{"formula": "hexagonal SiO2", "sg": "P6222, no. 180", "xc": "DFT-PBEsol", "energy relative to the P3121 structure [meV/atom]": 5.43}
{"formula": "ScCuTe2", "sg": "P3m1", "case": "-2% uniaxial strain along [11-20]", "xc": "DFT-PBE", "lowest optical phonon at the zone centre (negative if imaginary) [cm⁻¹]": 64.87}
{"formula": "cubic In4PN3", "sg": "P-43m, no. 215", "xc": "DFT-PBE", "Vickers hardness (empirical estimate) [GPa]": 6.211, "longitudinal speed of sound in a polycrystal [km/s]": 5.061, "transverse speed of sound in a polycrystal [km/s]": 2.633, "elastic Debye temperature [K]": 331.0}
{"formula": "W6Ag", "sg": "Fmmm", "case": "-1.6% biaxial strain in the (100) plane", "xc": "r2SCAN+rVV10", "calculated band gap [eV]": 0.0}
{"formula": "PbTiBr6", "case": "nanosheet, uniaxially strained by +0.8% along a shortest lattice vector", "xc": "DFT-PBEsol", "ionization energy [eV]": 6.7}
{"formula": "triclinic NaHZnP2O7", "sg": "P-1, no. 2", "case": "+3% [100] uniaxial strain", "xc": "DFT-PBE", "volume [Å³ per atom]": 12, "lab value": "unstrained NaHZnP2O7 (P-1): volume = 10.75 Å³/atom (diffraction)"}
{"formula": "monoclinic LuNbO4", "sg": "P21, no. 4", "xc": "DFT-PBE", "electron effective mass [electron masses]": 2.07}
{"formula": "In4P2AsSb", "sg": "Pmm2", "xc": "DFT-PBEsol", "calculated band gap [eV]": 0.0}
{"formula": "InAl2N3", "sg": "P3m1", "case": "-4.5% biaxial strain in the (0001) plane, other dimensions held", "xc": "DFT-PBEsol", "calculated smallest direct gap [eV]": 1.038}
{"formula": "orthorhombic Ti2GeO", "sg": "Cmmm, no. 65", "xc": "DFT-PBEsol", "lattice constant a [Å]": 5.456, "lattice constant b [Å]": 7.312, "lattice constant c [Å]": 2.815, "density [g/cm³]": 5.451, "mean distance to the nearest neighbour [Å]": 2.152}
{"formula": "trigonal HfMo3N4", "sg": "P-3m1, no. 164", "case": "+2.25% shear, axes [1-100] and [0001]", "xc": "DFT-PBEsol", "density of states within about 0.2 eV of the Fermi level [states/eV per atom]": 0.363, "energy relative to the unstrained cell [meV/atom]": 4.362, "shear stress [GPa]": 6.098}
{"formula": "tetragonal SnCdS2", "sg": "P4mm, no. 99", "xc": "DFT (LDA)", "mean Fermi velocity [10⁵ m/s]": 3.947}
{"formula": "rhombohedral PbSn", "sg": "R-3m, no. 166", "case": "relaxed from R3m", "xc": "DFT-r2SCAN", "density [g/cm³]": 8.735, "mean distance to the nearest neighbour [Å]": 3.147, "lattice constant a [Å]": 4.299, "shortest distance from Pb to another atom [Å]": 3.147}
{"formula": "tetragonal HfNbGe2O8", "sg": "I-4m2, no. 119", "xc": "DFT (LDA)", "formation energy [eV per atom]": -2.6}
{"formula": "Hf2Si4C3Ge3", "sg": "P3m1", "xc": "optB88-vdW", "remark": "doubtful: it includes the strain energy of another functional's geometry", "formation energy [eV per atom]": 0.1}
{"formula": "monoclinic MnFeP2S6", "sg": "C2, no. 5", "case": "+0.75% [010] uniaxial strain", "xc": "rev-vdW-DF2", "calculated band gap [eV]": 0.0}